Formula, Case, Method, V/N [A^3/atom], lab value
rock salt tantalum(IV) carbide, -0.5% (001) biaxial strain, SevenNet-l3i5 (machine-learned potential), 11, unstrained TaC (Fm-3m): volume = 11.04 Å³/atom (diffraction)